At the hybrid DFT (HSE06) level, Mn2P2O7 (P21/c) (remark: not the ground state) shows a largest spin moment on one atom of 4.605 μB.

According to DFT (PBEsol), RbLuSe2 (R-3m) (-3% uniaxial strain along [0001]) has a theoretical band gap of 1.78 eV.

At the PET-MAD-S 1.6 (machine-learned potential) level, In5Te3S2 (I4/mmm) (remark: without LO-TO splitting) shows a highest zone-center phonon of 198 cm-1.

According to SevenNet-l3i5+D3(BJ) (machine-learned potential), LiGaO2 (P4/mmm) (-0.8% uniaxial strain along [001]) (remark: without LO-TO splitting) has a highest zone-center phonon of 666 cm-1.

According to DFT (PBE), NbWO4 (Cmmm) ((001) plane strained biaxially by +3.6%) has a density of states within about 0.2 eV of the Fermi level of 0.495 states/eV per atom, an energy relative to the unstrained cell of 46.80 meV/atom and a mean in-plane stress, positive in tension of 17.15 GPa.

At the DFT (PBE) level, NaCr2Pd3 (Imma) shows a formation energy of 0.15 eV/atom.

At the PET-OMAD-S (machine-learned potential) level, AgCu2Al3O6 (C2/m) (-0.5% biaxial strain in the (001) plane) shows an energy relative to the unstrained cell of 0.310 meV/atom and a mean in-plane stress, positive in tension of -0.974 GPa.

According to SevenNet-l3i5 (machine-learned potential), HfZrO4 (Pc) ((100) plane strained biaxially by +0.5%) has a volume of 11.6 Å³/atom.

According to MACE-MPA-0 (machine-learned potential), CoNiGeSi (P21) (+1.5% biaxial strain in the (010) plane) has a volume of 11.9 Å³/atom.

According to DFT (PBEsol), Cs2PbO3 (Cmc21) (at 2 GPa) has a lowest optical phonon at the zone centre (negative if imaginary) of 44.21 cm⁻¹, a mean electronic relative permittivity of 4.148 and a long-wavelength refractive index (mean over directions) of 2.037.

Experimentally, GaTe0.5Se0.5 (alloy, monoclinic, C2/m) has a band gap of 1.8 eV (nanostructure, photoluminescence). According to HSE06@PBE, Ga2TeSe (Cm) has a theoretical smallest direct gap of 1.097 eV.

According to HSE06@PBE, Mg2SnSiO6 (R3) has a theoretical smallest direct gap of 5.136 eV.